First-principles data

1. C15 ZrCr2 [No. 227]: DFT (LDA) c33 272 GPa, c44 54.6 GPa, c66 54.6 GPa
2. TlBiTe2 [No. 166]: AM05 formation energy from the elements -0.28 eV atom⁻¹
3. NaI [Fm-3m]: vdW-DF2 volume per atom 35.5 Å³ per atom [observed: volume = 33.90 Å³/atom (diffraction)]
4. chalcopyrite CuGaS2 [I-42d]: HSEsol static dielectric constant κ 8.7 [observed: static permittivity = 7.6]
5. kieserite-type FeSO4·H2O: BLYP local spin moment on Fe 3.35 Bohr magnetons
6. sillenite-type Bi12SiO20: r2SCAN, corrected for spin-orbit coupling formation energy from the elements -1.31 eV atom⁻¹
7. galaxite (MnAl2O4): B3LYP local spin moment on Mn 4.01 Bohr magnetons [observed: ordered moment = 3.7 μB (spinel, for Mn, neutron diffraction)]
8. MAX-phase Ti2GeC: OFR2 c33 314 GPa, c44 125 GPa, c66 109 GPa
9. Ag5SbS4 [Cmc21], on the r2SCAN structure: LC-ωPBE calculated bandgap 6.20 eV [observed: band gap = 1.6 eV (stephanite)]
10. CaMn2O4 marokite: DFT (LDA) local spin moment on Mn 2.85 Bohr magnetons [observed: ordered moment = 3.6 μB (orthorhombic, for Mn, 4.2 K)]
11. Li2Mo2O5(SeO3)2 [Pmn21], on the r2SCAN structure: mBJ calculated bandgap 2.93 eV
12. Tl4Ta2S11 [No. 2]: DFT-PBEsol calculated bandgap 1.29 eV
13. Sr5Nb4O15 [P-3c1]: r2SCAN+D3 lattice parameter a 5.656 Å, unit-cell parameter c 22.835 Å [observed: a = 5.666, c = 22.968 Å (293 K, diffraction)]
14. lime (CaO): LAK calculated minimum direct band gap 4.71 eV [observed: smallest direct gap = 6.88 eV (NaCl type, single crystal, 2 K, direct gap at X point)]
15. SrTa2O6 [Pnma]: DFT-PBE volume per atom 13.5 Å³ per atom [observed: volume = 13.12 Å³/atom (diffraction)]
16. ilmenite FeTiO3, r2SCAN+U relaxed structure: PBE0 calculated minimum direct band gap 3.35 eV
17. Rb2ZrF6 [No. 164]: optB86b-vdW calculated minimum direct band gap 6.91 eV
18. Th3P4-type La3Te4: r2SCAN+D3 lattice parameter a 9.649 Å [observed: a = 9.634 Å (Th3P4 type)]
19. CsMnBr3 [No. 194]: DFT-PBEsol bulk modulus B 15 GPa
20. spinel Ge3N4: BLYP formation energy from the elements 0.33 eV atom⁻¹ [observed: Ge3N4 (phase not stated): formation enthalpy = -15.1 kcal/mol (298 K)]
21. RhSi [P21/c]: OFR2 formation energy from the elements -0.77 eV atom⁻¹ [observed: RhSi (P213): formation enthalpy = -122.17 kJ/mol]
22. magnesite (MgCO3) [R-3c]: PET-MAD, Reuss's bound at 300 K, on a structure that the potential relaxed and DFT didn't bulk modulus B 100 GPa [observed: bulk modulus = 117 GPa]
23. rock-salt RbI [Fm-3m]: HSE06+D3 bulk modulus B 13 GPa [observed: bulk modulus = 10.6 GPa (300 K)]
24. Cu2MnAl Heusler alloy: rVV10 formation energy from the elements -0.10 eV atom⁻¹
25. Ba4Ru3O10 [No. 64]: LAK volume per atom 15.4 Å³ per atom
26. rhombohedral Sb2Te3: rVV10 shear modulus (isotropic average) 20.3 GPa, isotropic Young's modulus 50.9 GPa, Poisson's ratio of a randomly oriented polycrystal 0.255, c11 71.3 GPa, c12 18.6 GPa, c13 24.0 GPa [observed: shear modulus = 18 GPa (polycrystal, 300 K, resonant ultrasound), Young's modulus = 45 GPa (polycrystal, 300 K, resonant ultrasound)]
27. chalcopyrite ZnGeAs2: MS2 volume per atom 22.1 Å³ per atom [observed: volume = 22.40 Å³/atom (diffraction)]
28. Li2ZnGe [No. 216]: DFT-HSE06 volume per atom 14.3 Å³ per atom [observed: volume = 14.28 Å³/atom (diffraction)]
29. corundum-type Mg4Ta2O9: RPBE (remark: of the electrons alone, at long wavelengths) refractive index n 1.94, refractive index anisotropy (Δn) 0.0164
30. IrS2 [No. 62]: PET-OMATPES (a learned potential that was trained on r2SCAN), at its own relaxed structure and not DFT's formation energy from the elements -0.47 eV atom⁻¹ [observed: formation enthalpy = -138 kJ/mol]
31. BaIrO3 [No. 221]: rVV10 formation energy from the elements -1.73 eV atom⁻¹
32. NbFeSb [No. 216]: revPBE+D3 longitudinal sound velocity 5.90 km/s, transverse sound velocity 3.23 km/s, characteristic Debye temperature Θ 416 K [observed: Debye temperature = 375 K (polycrystal, calorimetric, C/T vs T² fit below 11 K)]